HSE06 gives monoclinic ordered Hf₀.₅Zr₀.₅O₂ (010) (P2₁/m, #11) (7.1 Å film) an E_vac − E_VBM of 6.86 eV. r2SCAN gives a (110)-oriented film of indium(III) arsenide (InAs) (about 11 Å thick) an E_vac − E_VBM of 5.09 eV. LDA predicts that a two-dimensional crystal of monoclinic germanium monophosphide (1 layer) has an E_vac − E_VBM of 5.87 eV. HSE06@PBE gives a (001)-oriented film of aluminium nitride (AlN) (about 8 Å thick) an E_vac − E_VBM of 5.65 eV. HSE06 predicts that a two-dimensional crystal of TiAsCl (remark: doubtful) has an E_vac − E_VBM of 5.32 eV. PBE+D3 predicts that tetragonal ordered InAs₀.₈Sb₀.₂ (100) (I4̄m2, #119) (6.6 Å film) has an E_vac − E_VBM of 4.60 eV. PBE+D3(BJ) predicts that the (001) facet of argutite (germanium oxide) (7.3 Å film) has an E_vac − E_VBM of 7.03 eV. PBEsol gives tetragonal ordered Cd₀.₂Zn₀.₈Se (100) (I4̄m2, #119) (8.1 Å film) an E_vac − E_VBM of 5.61 eV. LDA predicts that rhombohedral PbSnSSe (112̄0) (R3m, #160) (12.8 Å film) has an E_vac − E_VBM of 4.69 eV. PBEsol gives the (100) surface of rutile HfO2 (P42/mnm) (12.0 Å film) an E_vac − E_VBM of 7.73 eV. PBE predicts that a (100)-oriented film of silicon dioxide (SiO₂) (about 13 Å thick, with S for the outermost O) has an E_vac − E_VBM of 4.37 eV. PBEsol+D3 predicts that the (100) surface of Na2MgCl4 (Pbam) (17.2 Å film) has an E_vac − E_VBM of 6.47 eV. rSCAN predicts that the (010) surface of AlGaAs2 (Cm) (9.9 Å film) has an E_vac − E_VBM of 5.61 eV. When CdTe (F-43m) is measured, the ionisation energy is 5.78 eV. AM05 gives wurtzite cadmium(II) telluride (101̄0) (4.0 Å film) an E_vac − E_VBM of 5.39 eV. When Cs2SnI6 (Fm-3m) is measured, the ionisation energy is 5.94 eV (powder, 300 K, UPS). PBEsol+D3 gives cesium hexaiodostannate(IV) double perovskite (111) (6.7 Å film) an E_vac − E_VBM of 5.62 eV. r2SCAN predicts that the (100) surface of anhydrite (CaSO4) (Cmcm) (10.5 Å film) has an E_vac − E_VBM of 7.75 eV.